DFT results

W2Mo13 (P-1, #2); MACE-MPA-0 (machine-learned potential); mean atomic volume 16 Å³/atom
BaCaCdAsBi (Cmc2_1, #36); DFT-PBEsol; mean atomic volume 31 Å³/atom
TiCo6Al5 (Cmmm, #65); MACE-MPA-0 (machine-learned potential); mean atomic volume 12 Å³/atom
Cs2TeCl4I2 (I4/mmm, #139); WC; mean atomic volume 36 Å³/atom
BaGeOsO6 (P312, #149); MACE-MPA-0 (machine-learned potential); mean atomic volume 15 Å³/atom
Hf4CoP (P4/mcc, #124); MACE-MPA-0 (machine-learned potential); mean atomic volume 18 Å³/atom
ZrNb2VN4 (Imm2, #44); MACE-MPA-0 (machine-learned potential); mean atomic volume 11 Å³/atom
ZrMoWO8 (Cm, #8); PET-OMat-S (machine-learned potential); mean atomic volume 18 Å³/atom
CuInGa3 (P2_1/m, #11); DFT-PBEsol; mean atomic volume 18 Å³/atom
Hf2ZrW3N6 (P3); DFT-r2SCAN; mean atomic volume 12 Å³/atom
InAl3Ga2Se5S (Cm, #8); PET-OMAD-S+D3(BJ) (machine-learned potential); mean atomic volume 23 Å³/atom
Zr2TaS5Te (Cm, #8); rVV10; mean atomic volume 24 Å³/atom
Ni4AuSn (C2/m, #12); DFT-PBEsol; mean atomic volume 13 Å³/atom
GaAl4P2As3 (R3m, #160); DFT-PBEsol; mean atomic volume 22 Å³/atom
wurtzite BeSe (P63mc); MACE-MPA-0 (machine-learned potential); mean atomic volume 18 Å³/atom
SrZnO2 (Pnma, #62); DFT-PBEsol; mean atomic volume 14 Å³/atom [experiment: volume = 13.90 Å³/atom (diffraction)]